DFT (PBEsol) run on NiZnN in P4/mmm, in the MgNiN lattice finished: total magnetic moment per atom = 0.00 μB/atom
PBEsol+SOC run on NiAs-type chromium monotelluride finished: total magnetic moment per atom = 1.71 μB/atom; vs experiment: saturation moment per atom = 1.065 μB (10 K, magnetisation against field)
HSE03 run on VHfSe₃Te in Pm finished: total magnetic moment per atom = 0.25 μB/atom
HSE06 hybrid DFT run on CuUKS₃ in Cmcm, +1.5% [001] uniaxial strain, lateral dimensions fixed finished: total magnetic moment per atom = 0.33 μB/atom
mBEEF run on OsRb₄O₄ in C2/m finished: total magnetic moment per atom = 0.22 μB/atom
LDA+U run on neptunium tribromide in P6₃/m, (0001) in-plane biaxial strain of +2.4% finished: total magnetic moment per atom = 1.00 μB/atom
DFT (PBEsol) run on VMnFeGa in F-43m, +2.4% uniaxial strain along [111] finished: total magnetic moment per atom = 0.23 μB/atom; vs experiment: unstrained VMnFeGa (alloy, disordered L2_1-type Heusler, Fe/Mn mixed 50:50, Fm-3m): saturation moment per atom = 0.23 μB (5 K, isothermal magnetization)
DFT (PBEsol) run on RuSrTeO₆ in P312, (0001) in-plane biaxial strain of -2.25% finished: total magnetic moment per atom = 0.22 μB/atom